First-principles data

Calculations on Co3 Ga1 Hf2 (P63/mmc, no. 194) with r2SCAN yield a calculated band gap with spin-orbit coupling of 0.00 eV.

Calculations on Ba1 Sb4 Sr1 (Pm, no. 6) with r2SCAN+rVV10 yield an elastic constant (C44) of 25.6 GPa, an elastic constant (C55) of 9.7 GPa, an elastic constant (C66) of 31.9 GPa, an elastic constant (C15) of -4.4 GPa, an elastic constant (C25) of 4.1 GPa and an elastic constant (C35) of -3.9 GPa.

Calculations on In2 La1 Pt1 (Cmcm, no. 63) with r2SCAN yield an absorption of a small sphere in water (400 to 700 nm) of 20 μm²/μm³ and an absorption of a small sphere in water (700 to 1350 nm) of 6.9 μm²/μm³.

With r2SCAN, we obtain for Bi2 Cs1 Pb2 Rb1 (Imm2, no. 44) a r2SCAN gap without the coupling of 0.29 eV.

Calculations on Fe1 In2 Ti6 (Amm2, no. 38) with r2SCAN yield a field gradient Vzz (Fe) of 7.96 ×10²¹ V/m², a field gradient's asymmetry (Fe) of 0.01, a field gradient Vzz (In) of 16.2 ×10²¹ V/m², a field gradient's asymmetry (In) of 0.16, a quadrupole coupling size (In) of 303 MHz and a highest NQR line (In) of 50.4 MHz.

Calculations on As2 Cd1 (P41212, no. 92) with r2SCAN+rVV10 yield an electron density of states mass of 0.24 m_e, an effective density of conduction states at 300 K of 3e+18 per cm³, a distance to the next conduction band of 0.00 eV, a hole mass of 0.77 m_e, a hole density of states mass of 2.4 m_e and an effective density of valence states at 300 K of 9.5e+19 per cm³. In the lab, As2 Cd1 (I4122) shows a hole mass of 0.094 m_e (along c, cyclotron resonance).

With r2SCAN, we obtain for Au8 Cr1 (I4/mmm, no. 139) an electrons per atom (filled shells, Cr 3d) of 5.0, a band centre from the Fermi level (filled shells, Cr 3d) of -1.50 eV, an electrons per atom (filled shells, Au 5d) of 9.8 and a band centre from the Fermi level (filled shells, Au 5d) of -4.41 eV.

Calculations on Cl6 Fe2 Li1 Rb1 (P1, no. 1) with r2SCAN+U+rVV10 shifted to the HSE06 gap yield a refractive index at long wavelengths of 1.70, an electronic permittivity of 2.90, a refractive index at 589 nm of 1.73, a birefringence at long wavelengths of 0.025, a birefringence at 589 nm of 0.029 and a Abbe number of 34.